First-principles data

Crystal, Symmetry, Case, Theory, Remark, Result, measured
rock-salt CsCl, -, -, PBEsol, without LO-TO splitting, ω_max(Γ) 98 cm^-1, "CsCl (Pm-3m): highest zone-centre phonon = 101 cm⁻¹ (film, far-infrared transmission)"
NaInGeS₄, No. 173, -, PBE, -, computed lowest direct bandgap 1.193 eV, -
Na2Mg5Sn3, I4/mmm, +0.75% biaxial strain in the (001) plane, TPSS, -, density of states N(E) averaged over approximately EF ± 0.2 eV 0.319 states/eV per atom, -
Cs₂InBiCl₆, No. 123, +4.5% [110]/[001] shear strain, PBEsol, -, E_strain 0.624 meV/atom; tangential stress 0.150 GPa, -
delafossite CuAlO₂, No. 166, "+2.4% (0001) biaxial strain, out-of-plane dimension fixed", PBE, -, E_strain 11.79 meV/atom; average in-plane stress (tensile positive) 7.635 GPa, -
ferroelectric LiNbO₃, -, -, PBE, -, cell volume per atom 11 A^3/atom, "volume = 10.63 Å³/atom (293 K, diffraction)"
WNb₂Mo₃Co₇, No. 160, -, r2SCAN, doubtful, cell volume per atom 13 A^3/atom, -
ZnSiO₃, No. 72, -, PBE0@PBE, -, computed lowest direct bandgap 6.250 eV, -
Tb₂Fe₃Co₉P₇, No. 174, -, PBE, -, cell volume per atom 12 A^3/atom, -
SiCO₄, No. 125, -, PBE, -, wavenumber of the lowest-lying optical phonon at the Brillouin zone centre (negative if imaginary) -235.4 cm^-1, -
GeBiSb₃Te₇, No. 156, -, r2SCAN, -, CBM effective mass 0.14 m_e, -
TaRuN₂, No. 194, fixed MoRuN₂ cell, PBEsol, -, average nearest-neighbor distance 2.147 angstrom; average of the 6 shortest interatomic distances from the Ta site 2.145 angstrom, -
AgTaO₃, No. 167, "+1.5% strain along the [0001] axis, no transverse cell relaxation", PBEsol, -, "wavenumber of the lowest-lying optical phonon at the Brillouin zone centre (negative if imaginary) 45.39 cm^-1; ⟨ε∞⟩ 7.026; n_avg (long-wavelength limit, mean over directions) 2.651", -
Sn₂Ge₂SeTe₃, No. 8, [001] axis strained uniaxially by -0.75%, PBE, -, computed bandgap energy 0.3 eV, -
InCr3O4Cl4, -, "sheet, -1.5% biaxial strain in its plane", PBEsol, doubtful, CBM depth below vacuum 4.4 eV, -
InBN₂, No. 156, -, MACE-MPA-0 (machine-learned potential), -, cell volume per atom 11 A^3/atom, -
WMoTe4, P-6m2, at 2 GPa, HSE06@PBE, -, computed bandgap energy 1.0 eV, -
FePtO₃, No. 63, pressure: 4 GPa, r2SCAN, -, net magnetization 0.8 Bohr magnetons per atom, -
NbWSe₂Te₂, No. 156, "(0001) biaxial strain, ε = +1.5%", rev-vdW-DF2, -, ε⊥ (normal to the (0001) plane) -0.772 %, -
SnC2O6, C2, -, PBEsol, -, average of the 4 shortest interatomic distances from the C site 1.399 angstrom, -
h-BN, -, -, LDA, -, CBM effective mass 0.51 m_e, -
ordered Sc₀.₈In₀.₂N, No. 12, -, PBEsol, -, CBM effective mass 0.41 m_e, -
Ti₂NbCo₉, No. 65, "+3.6% strain along the [100] axis, no transverse cell relaxation", r2SCAN, -, average nearest-neighbor distance 2.503 angstrom; shortest Nb nearest-neighbour distance 2.536 angstrom; maximum first-shell Nb–neighbour separation r_max 2.609 angstrom, -
ordered TiSi₀.₇₅Ge₀.₂₅, No. 10, -, LAK, doubtful: it includes the strain energy of another functional's geometry, ΔHf -0.4 eV per atom, -
Zn₅S₃SeTe, No. 44, "(001) biaxial strain, ε = -1.5%", PET-OMAD-S (machine-learned potential), -, E_strain 2.523 meV/atom; average in-plane stress (tensile positive) -1.285 GPa, -
β-Y₂Si₂O₇, -, -, PBE, -, volumetric mass density 3.919 g/cm³; average nearest-neighbor distance 1.755 angstrom; unit-cell parameter a 6.917 angstrom; unit-cell edge length b 9.065 angstrom; unit-cell parameter c 4.780 angstrom; cell angle beta (conventional cell) 102.0 degrees, "density = 4.02 g/cm³ (β, theoretical (X-ray) density), a = 6.9, b = 8.98, c = 4.72 Å (on the paper's own axes)"
AgNiPI, No. 160, -, PBEsol, without LO-TO splitting, ω_max(Γ) 399 cm^-1, -
BaAl2SnO6, Imm2, -, rigid-ion Morse (force field), -, cell volume per atom 11 A^3/atom, -
monoclinic Cr₃Se₄, No. 12, [010] axis strained uniaxially by +2%, PBE, -, "density of states N(E) averaged over approximately EF ± 0.2 eV 0.329 states/eV per atom; spin polarization P close to the Fermi level 86.53 %; maximum site-projected spin moment 3.385 Bohr magnetons; E_strain 2.154 meV/atom; σ (uniaxial, tension positive) 1.761 GPa", "unstrained Cr3Se4 (C2/m): ordered moment = 3 μB (for Cr, 4.2 K, Cr II site)"
SbO₂, No. 225, -, PBEsol, doubtful, ΔHf -1.0 eV per atom, SbO2 (phase not stated): formation enthalpy = -1.539 eV/atom (298 K)
CsRbO, No. 216, "(001) biaxial strain, ε = -1%", PBEsol, -, volumetric mass density 4.836 g/cm³; average nearest-neighbor distance 2.968 angstrom; shortest O nearest-neighbour distance 2.968 angstrom; maximum first-shell O–neighbour separation r_max 2.968 angstrom; ε⊥ (normal to the (001) plane) 0.240 %, -
CdMnSeTe, No. 8, "(001) biaxial strain, ε = -1%", PBEsol, -, maximum first-shell Te–neighbour separation r_max 2.785 angstrom; ε⊥ (normal to the (001) plane) 1.062 %, -